Computed values

Ba4Cu2O7 (P2_1/c) was studied in strained cells' stresses (r2SCAN+U), where its longitudinal modulus used as AMSET input equals 146 GPa.
Within r2SCAN meta-GGA, TiV2C (Cmcm) is found to have a shear modulus of elasticity of 122 GPa and a modulus of elasticity of 311 GPa.
Within HSE06+D3, zircon-type ScPO4 (I4_1/amd) is found to have a ΔEf of -3.13 eV atom⁻¹.
Within HSE06 hybrid DFT, Mg5CdS6 (P31m) is found to have a theoretical band gap of 4.07 eV.
HfTa3C4 (Cmmm) was studied in DFT (PBEsol), where its volume equals 11.2 Å³ per atom.
La3TbO6 (R-3) was studied in r2SCAN meta-GGA, where its volume equals 17.6 Å³ per atom.
Gd5Y3O12 (I2_12_12_1) was studied in r2SCAN meta-GGA (remark: without LO-TO splitting), where its maximum zone-center phonon frequency (no LO-TO splitting) equals 575 cm^-1.
The (116) surface of ThOs2Ge2 (I4/mmm) was studied in r2SCAN+rVV10, where its surface energy per unit area equals 1.87 J m-2.
Gd3AlO6 (Cmc21) was studied in derived from displacements and Berry phases for the dielectric response (r2SCAN), where its average frequency ω_avg of the polar lattice vibrations equals 225 cm^-1.
Al2GeTe (I-42d) (temperature: 600, bands: hse06, doping: 19) was studied in Boltzmann transport with scattering in proportion to the density of states (r2SCAN's bands fitted to HSE06's, with spin-orbit coupling), where its Seebeck coefficient at 600 K and an electron concentration of 10¹⁹ cm⁻³ (scattering rate proportional to the DOS) equals -313 μV/K and its S (p = 10¹⁹ cm⁻³, T = 600 K, 1/τ ∝ DOS) equals 243 μV/K.
Within Boltzmann equation in r2SCAN+U, with Mn's mass set to 24, Mn2TiO4 (P4_322) (temperature: 300, grain: 50, mass of: Mn, mass: 24.0) (remark: without scattering by spins) is found to have a directionally averaged κL at 300 K from the r2SCAN+U phonon BTE with one element's mass altered of 7.74 W/m·K, a lattice thermal conductivity along the most conductive direction at 300 K from the Boltzmann transport equation (r2SCAN+U, atomic mass of one element changed) of 8.06 W/m·K, a lattice thermal conductivity along the least conductive direction at 300 K (BTE, r2SCAN+U, atomic mass of one element modified) of 7.57 W/m·K, a max/min anisotropy of κ_lat at 300 K from the r2SCAN+U phonon BTE with mass substitution on one element of 1.06, an average isotopically pure lattice thermal conductivity at 300 K (BTE, r2SCAN+U, atomic mass of one element modified) of 7.75 W/m·K and an a-axis lattice thermal conductivity at 300 K (BTE, r2SCAN+U, atomic mass of one element modified) of 7.57 W/m·K.
Within r2SCAN meta-GGA, BiReO4 (Cmcm) is found to have a total magnetic moment per atom of 0.00 μB per atom.
Cu2MgSnSe4 (I-42m) was studied in HSE06 hybrid DFT, where its theoretical band gap equals 0.98 eV.
Within AMSET without the carriers' screening of phonons (r2SCAN's bands fitted to HSE06's, with spin-orbit coupling), SnSiO3 (R-3) is found to have a ratio of POP to total scattering rate for holes in the pristine crystal at T = 900 K of 93 %, a thermoelectric power factor (PF) anisotropy ratio, best/worst axis, with hole doping optimized for the best axis (AMSET, T = 900 K) of 1.3, an AMSET best-axis power factor S²σ at optimal hole doping at 900 K of 3.0 μW/(cm K²), an electrical conductivity σ computed with AMSET for 10¹⁹ cm⁻³ hole doping at 900 K of 19 S/cm and a hole mobility at p = 10¹⁹ cm⁻³ and 900 K (AMSET) of 12 cm²/(V s).
Within DFT (PBEsol), the Y2Ni3Ir(01-12) surface (R-3m) (no spin) is found to have a surface energy per unit area of 1.85 J m-2.
Measurements on Ba2YReO6 (Fm-3m) find an ordered moment of 0.47 μB (powder, for Re, 6 K, elastic neutron scattering). Within r2SCAN meta-GGA, double perovskite Ba2YReO6 (remark: the magnetic order is undecided) is found to have a largest site-resolved magnetic moment of 0.92 Bohr magnetons, a μ0M of 0.16 T, an abs(P(EF)) of 100 % and a lowest energy among non-FM spin configurations, referenced to FM of 2 meV per magnetic atom.
Within r2SCAN+U, Li5VSi2O8 (C2) (remark: the magnetic order is undecided) is found to have a total magnetic moment per atom of 0.12 μB per atom.
Within r2SCAN meta-GGA, ScO (Pmmn) is found to have a ρph(300 K) along the most conductive axis of 24.88 uOhm cm.
Within an optimally tuned hybrid (PBE-based), pyrochlore Tb2Sn2O7 (remark: 4f levels left out) is found to have a theoretical lowest direct band gap minus fundamental band gap from the optimally tuned hybrid of 0.00 eV, a tuned amount of Fock exchange in the short range of 25.6 % and a mean-square spread of the Wannier orbital chosen for optimal tuning of 1.08 Å².
Pd13Te2 (P-1) was studied in r2SCAN meta-GGA, where its volume equals 15.9 Å³ per atom.
Experimentally, MgCd3 (P63/mmc) has an electron–phonon coupling constant of 0.33 (ordered hcp, approximate, from point-contact EPI function, point-contact spectroscopy). D019 MgCd3 (P6_3/mmc) was studied in linear response in r2SCAN, where its λe-ph equals 0.36.
Within Boltzmann equation in r2SCAN, YTa3O9 (P2_1/m) is found to have a fraction of the phonon thermal conductivity carried by interband tunneling at 300 K (r2SCAN BTE) of 10.06 %, a highest-to-lowest directional ratio of lattice thermal conductivity κl at 300 K obtained by solving the BTE with r2SCAN force constants of 1.86, a lowest directional κL at 300 K (r2SCAN, phonon BTE) of 4.40 W/m·K, a mean fractional phonon linewidth ⟨Γ/ω⟩ at T = 300 K from r²SCAN of 2.2 % and a lattice thermal conductivity (κxx + κyy + κzz)/3 at 300 K in r2SCAN of 5.87 W/m·K.
Within r2SCAN meta-GGA, Li6Mg (R-3) is found to have a volume of 20.9 Å³ per atom.
Within r2SCAN meta-GGA, TlThVTe5 (Pmma) is found to have a volumetric mass density of 7.00 g/cm3, an energy relative to competing phases of 82 meV atom⁻¹, a cohesive energy (E_coh) of 3.79 eV atom⁻¹ and a total density of states (TDOS) at EF of 0.22 per eV per atom.